Simulation summary

| formula | symmetry | case | functional | remark | result | lab value |
|---|---|---|---|---|---|---|
| CsSm2CuSe4(1 3 0) | No. 63 | - | r²SCAN | may be polar | E_surf 0.68 J/m² | - |
| Yb3B5O12 | Pmna | - | r²SCAN | the magnetic order is undecided | maximum atomic magnetic moment μ_max 0.93 Bohr magnetons; saturation magnetization 0.19 T; lowest energy among non-FM spin configurations, referenced to FM 0.0 meV per magnetic atom | - |
| wakefieldite-(Nd) (NdVO4) | - | (1 0 0) surface | HSE06, as a correction to r2SCAN+rVV10 | 4f levels left out | ionisation energy calculated with HSE06 8.52 eV; HSE06 electron affinity 4.00 eV | - |
| CsAsTeO6 | No. 74 | - | HSE06 | - | computed E_gap 1.97 eV | - |
| IrB(10-10) | No. 187 | - | r²SCAN | - | E_surf 1.99 J/m² | - |
| Ti4Ni4Si7 | I4/mmm | neutral Ni vacancy | r²SCAN | - | change in net magnetic moment per vacancy 0.00 Bohr magnetons | - |
| TaSb3O8 | No. 7 | - | HSE06 | - | computed E_gap 3.51 eV | - |
| perovskite SmMnO3 | - | - | r²SCAN | - | density 7.19 g/cm^3; signed distance to the hull of all other phases (positive above) -53 meV/atom | - |
| SrMg2O3 | No. 71 | Al_i | the study of a defect (r2SCAN, against HSE06's band edges) | - | formation energy of the defect with the Fermi level at mid-gap, under growth conditions that favour it 2.99 eV; interstitial E_f at EF = Eg/2 (elemental chemical potential) 2.69 eV | - |
| ErFe3Ge2 | No. 194 | - | r²SCAN | - | mean E_vac for a set of vacancies 1.31 eV | - |
| K2Ba2Pt | No. 164 | - | r2SCAN+rVV10 | - | mean atomic volume 55.7 Å³ per atom | - |
| Ba3Ca2Si2N6(1 1 0) | No. 15 | - | r²SCAN | - | E_surf 0.82 J/m² | - |
| CdBeS2 | Pna21 | - | HSE06 | - | computed Eg (direct) 3.61 eV; density 4.04 g/cm^3; signed distance to the hull of all other phases (positive above) 39 meV/atom | - |
| ordered AlSb0.125As0.875 | No. 216 | - | HSE06 | - | computed Eg^SOC 1.51 eV | - |
| Hf6CN2(10-10) | No. 162 | - | r²SCAN | - | E_surf 2.26 J/m² | - |
| Rb8Li8Mg7CoO16 | No. 8 | - | r²SCAN | - | mean atomic volume 13.8 Å³ per atom | - |
| ThCu6 | No. 62 | - | r²SCAN | - | net magnetic moment μ 0.00 μ_B/atom | - |
| ordered Hf0.75Zr0.25O2 | No. 2 | Ta_Hf | the study of a defect in HSE06 (with r2SCAN's lattice and size correction) | - | HSE06 donor ionization energy 1.06 eV; HSE06 defect acceptor level above the VBM 5.06 eV; depth of the deepest CTL from the closest band edge (HSE06 hybrid functional) 1.06 eV | - |
| CaSnTe2 | R-3m | - | r²SCAN | - | mean atomic volume 33.0 Å³ per atom | - |
| VB3 | No. 12 | dilute solid solution of molybdenum | r²SCAN | - | solution energy of Mo relative to its pure element -1.27 eV; heat of solution of molybdenum at its solubility limit 0.07 eV; Mo-induced volume change per dopant atom 3.1 Å³ | - |
| ordered HgSe0.5S0.5 | No. 152 | - | r²SCAN | - | modulus of rigidity (G) 11 GPa; modulus of elasticity in tension 26 GPa | - |
| Ce3Rh4 | No. 148 | - | r²SCAN | - | density 10.03 g/cm^3; signed distance to the hull of all other phases (positive above) 40 meV/atom; cohesive energy per atom 5.56 eV atom⁻¹; density of states at the Fermi level 0.86 per eV per atom | - |
| Zn3Mn2Ta4O16 | No. 1 | - | HSE06 | - | computed Eg (direct) 3.29 eV | - |
| Ba8Rh7SbF40 | P-1 | - | HSE06 | - | computed E_gap 1.99 eV | - |
| ordered Mg0.5Zn0.5TiO3 | No. 146 | - | the study of doping limits (r2SCAN, against HSE06's band edges) | - | CBM energy minus n-type Fermi-level pinning energy 0.74 eV; p-type doping limit above the VBM 2.16 eV | - |
| CuCdF4 | No. 140 | - | r2SCAN+U (on a learned potential's structures, which DFT didn't relax again where its forces were small, with any size correction from that potential's own relaxations) | - | fluorine vacancy migration energy for three-dimensional diffusion 0.739 eV | - |
| CeRu3B2(10-11) | No. 191 | - | r²SCAN | - | E_surf 2.29 J/m² | - |
| Ti2NbGe2(2 1 1) | No. 127 | - | r²SCAN | - | work function φ 4.22 eV | - |
| TaON | No. 109 | - | r²SCAN | - | mean atomic volume 13.1 Å³ per atom | TaON (P21/c): volume 10.66 Å³/atom (diffraction) |
| TaNi5 | No. 65 | - | r2SCAN+rVV10 | - | mean atomic volume 11.4 Å³ per atom | - |
| Sc2NiGe | No. 11 | - | r2SCAN+rVV10 | - | modulus of rigidity (G) 43 GPa; modulus of elasticity in tension 112 GPa | - |
| K3NaSn3Se8 | No. 125 | - | r²SCAN | - | electronic contribution to the dielectric constant from r2SCAN 5.23 | - |